- Mn2Rh2SbAs3 [Pm]: MACE-MPA-0 (machine-learned potential) bulk modulus 66 GPa
- HfMoCSi [R3m]: PET-MAD-S 1.6 (machine-learned potential) bulk modulus 194 GPa
- Zn4SnS6 [Cc]: MACE-MPA-0 (machine-learned potential) bulk modulus 40 GPa
- indium arsenide: GFN1-xTB (tight binding) bulk modulus 52 GPa [lab value: bulk modulus 57.9 GPa (zincblende)]
- MnFePt3Ni3 [P-4m2]: MACE-MPA-0 (machine-learned potential) bulk modulus 211 GPa
- Ba2PbHfO6 [P4/mmm]: MACE-MPA-0 (machine-learned potential) bulk modulus 132 GPa
- TiNbMoSi6 [P2]: MACE-MPA-0 (machine-learned potential) bulk modulus 218 GPa
- MgAs2O6 [P42/mnm]: DFT-PBEsol bulk modulus 196 GPa
- Sn2Pb7Si [R3m]: DFT-PBE bulk modulus 29 GPa
- niobium monocarbide [P63/mmc]: DFT-PBEsol bulk modulus 291 GPa [lab value: NbC (Fm-3m): bulk modulus 300 GPa (room-temperature experiment of Brown et al. 1966)]
- cubic ZrO2 [Fm-3m]: DFT-PBE bulk modulus 239 GPa [lab value: ZrO2 (cubic, Fm-3m): bulk modulus 239 GPa (film, nanostructure, nanocrystalline, 5-10 nm grains, stabilizer-free, derived from indentation, nanoindentation)]
- TiMo3 [Fm-3m]: PET-OMat-S (machine-learned potential) bulk modulus 214 GPa
- Ni6Al2BiSb [Pmm2]: MACE-MPA-0 (machine-learned potential) bulk modulus 125 GPa
- Pd3Pt3GeSi2 [P-6]: MACE-MPA-0 (machine-learned potential) bulk modulus 184 GPa
- SnPbSi14 [P-42m]: GFN1-xTB (tight binding) bulk modulus 78 GPa
- Sr2HfPbO6 [Fm-3m]: r2SCAN+rVV10 bulk modulus 157 GPa
- SnSi7C8 [Cm]: MACE-MPA-0+D3(BJ) (machine-learned potential) bulk modulus 211 GPa
- Ge3Si [P-4m2]: DFT-PBE bulk modulus 68 GPa
- Ag2CuIn [P4/mmm]: MACE-MPA-0 (machine-learned potential) bulk modulus 80 GPa
- MgZnGe2O6 [R3]: MACE-MPA-0 (machine-learned potential) bulk modulus 181 GPa
- potassium niobate [Pm-3m]: DFT-PBEsol bulk modulus 191 GPa [lab value: KNbO3 (Amm2): bulk modulus 142 GPa (high-pressure X-ray diffraction)]
- MgCdHgSe3 [P3m1]: DFT (r2SCAN) bulk modulus 50 GPa
- AlBNAs [P-6m2]: DFT (LDA) bulk modulus 81 GPa
- zinc-blende GaSb [F-43m]: SevenNet-0 (machine-learned potential) bulk modulus 41 GPa [lab value: bulk modulus 56.4 GPa]